Simulation summary

1. rhombohedral SnSiGe2 (space group R3m), +1.6% uniaxial strain along [0001], other dimensions held: PBE mean nearest-neighbour (NN) spacing 2.505 angstrom, shortest Ge–neighbor distance in the first coordination shell 2.436 angstrom, longest Ge bond length in the first coordination shell 2.719 angstrom
2. hexagonal strontium titanium oxide (SrTiO3) (space group P6_3/mmc), +1% uniaxial strain along [1-100]: r2SCAN average transverse strain -0.312 %
3. hexagonal beryllium hafnium aluminum antimonide (Be2Hf2AlSb) (space group P-6m2): rVV10 density of states within about 0.2 eV of the Fermi energy 0.158 states/eV per atom
4. orthorhombic titanium molybdenum niobium oxide (TiMo2NbO8) (space group Immm): CHGNet 0.3.0 (machine-learned potential) (remark: doubtful: it relaxed to a cell whose proportions differ from the given one's by over 8%; without LO-TO splitting) highest phonon wavenumber at q = 0 (without LO–TO splitting) 563 cm-1
5. monoclinic calcium gallium oxide (CaGa4O7) (space group C2/c), -1% uniaxial strain along [001]: GFN1-xTB (tight binding) volume 13 Å³ per atom; vs observed: unstrained CaGa4O7 (C2/c): volume 13.36 Å³/atom (diffraction)
6. hexagonal LaYH6O6 (space group P-6): LAK effective mass of electrons 0.61 m0
7. cubic manganese cobalt nickel germanide (MnCoNiGe) (space group F-43m): PBEsol density of states within about 0.2 eV of the Fermi energy 0.940 states/eV per atom, mean Fermi velocity ⟨vF⟩ 2.879 10⁵ m/s, degree of spin polarisation around EF -45.10 %, maximum atom-resolved spin moment 3.231 μB
8. Ga8P7Sb (space group Cm): PET-OMat-S (machine-learned potential) volume 22 Å³ per atom
9. trigonal ZrSi7C8 (space group P3m1): GFN1-xTB (tight binding) volume 12 Å³ per atom
10. orthorhombic Fe-Rh-Pb compound FeRh3Pb5 (space group Fmmm): PBE maximum atom-resolved spin moment 2.430 μB
11. YScAl2O6 (space group I-42m): r2SCAN effective mass of electrons 1.06 m0
12. HfMoN2 (space group P-6m2): PET-OMat-S (machine-learned potential) (remark: without LO-TO splitting) highest phonon wavenumber at q = 0 (without LO–TO splitting) 592 cm-1
13. NaLiW2O4 (space group C2/m), +4.5% uniaxial strain along [010]: PBEsol (remark: doubtful) energy difference ΔE with respect to the unstrained lattice 20.61 meV atom⁻¹
14. NbWAl6 (space group P4/mmm): PBE (remark: doubtful: it includes the strain energy of another functional's geometry) formation energy per atom -0.3 eV per atom
15. Ga2AlBAs4 (space group Pm), at 6 GPa: PBE+D3(BJ) computed bandgap 0.5 eV
16. monoclinic PtSTe (space group Cm), +3% uniaxial strain along [010], other dimensions held: PBEsol density of states within about 0.4 eV of the Fermi energy 0.301 states/eV per atom, energy difference ΔE with respect to the unstrained lattice 9.641 meV atom⁻¹, uniaxial stress (+ tensile, − compressive) 4.648 GPa
17. tetragonal Y3Si6N11 (space group P4bm): TPSS effective mass of electrons 1.97 m0
18. rhombohedral CuInOS (space group R3m): PBEsol formation energy per atom -0.6 eV per atom
19. Fe3Co2Ni (space group P2/m), -1% biaxial strain in the (100) plane: LDA density of states within about 0.4 eV of the Fermi energy 0.981 states/eV per atom, degree of spin polarisation around EF -63.81 %, maximum atom-resolved spin moment 2.688 μB
20. HfTi3Si4 (space group Pm): PET-MAD-S 1.6 (machine-learned potential) volume 15 Å³ per atom
21. tetragonal barium zirconium hafnium oxide (Ba3ZrHf2O9) (space group P4/mmm), +1% biaxial strain in the (001) plane: PBEsol computed bandgap 3.2 eV
22. trigonal Ni-Cu-Al compound NiCu2Al3 (space group P-3m1): PBE basal-plane resistivity scaling figure of merit (ρ0λ) 11.97 10⁻¹⁶ Ω m², product of resistivity and electron mean free path along the c direction 12.90 10⁻¹⁶ Ω m², νH 0.331, longitudinal acoustic velocity (polycrystalline average) 5.934 km s⁻¹, S-wave velocity of the polycrystalline material 2.982 km s⁻¹, Debye temperature ΘD from the average sound velocity 425.0 K
23. trigonal WHfS3Se (space group P3m1): r²SCAN+rVV10 volume 21 Å³ per atom
24. Zn2SiO4-II, -1.5% biaxial strain in the (001) plane: r2SCAN effective mass of electrons 0.35 m0
25. IrCo2 (space group P-3m1), -0.8% biaxial strain in the (0001) plane: SevenNet-l3i5 (machine-learned potential) volume 12 Å³ per atom
26. trigonal GeSi2 (space group P-3m1), -3.6% biaxial strain in the (0001) plane: GFN1-xTB (tight binding) energy difference ΔE with respect to the unstrained lattice 34.27 meV atom⁻¹, ⟨σ∥⟩ (tension positive) -6.954 GPa
27. GeHf5N8 (space group I-4): PET-OMat-S (machine-learned potential) volume 15 Å³ per atom
28. rhombohedral yttrium indium aluminum nitride (Y2In2AlN5) (space group R-3m), +1% biaxial strain in the (0001) plane: PBEsol lattice constant a 3.335 angstrom, length of lattice vector c 39.18 angstrom, theoretical density 6.660 g cm⁻³, mean nearest-neighbour (NN) spacing 2.309 angstrom, shortest N–neighbor distance in the first coordination shell 2.220 angstrom, longest N bond length in the first coordination shell 2.377 angstrom
29. tetragonal cesium silver iron fluoride (CsAg2Fe2F7) (space group I4/mmm): PBE+U lattice constant a 4.304 angstrom, length of lattice vector c 20.35 angstrom
30. wurtzite GaAs (space group P63mc): MACE-MPA-0+D3(BJ) (machine-learned potential) volume 23 Å³ per atom; vs observed: GaAs (F-43m): volume 22.59 Å³/atom (diffraction)
31. orthorhombic GeSi15 (space group Amm2), -2.4% biaxial strain in the (010) plane: PET-OMAD-S (machine-learned potential) energy difference ΔE with respect to the unstrained lattice 12.70 meV atom⁻¹, ⟨σ∥⟩ (tension positive) -4.187 GPa
32. tetragonal LaSi2TaO8 (space group I-4m2): SevenNet-0 (machine-learned potential) C44 43.85 GPa, νH 0.351, longitudinal acoustic velocity (polycrystalline average) 6.738 km s⁻¹, S-wave velocity of the polycrystalline material 3.230 km s⁻¹, Debye temperature ΘD from the average sound velocity 471.7 K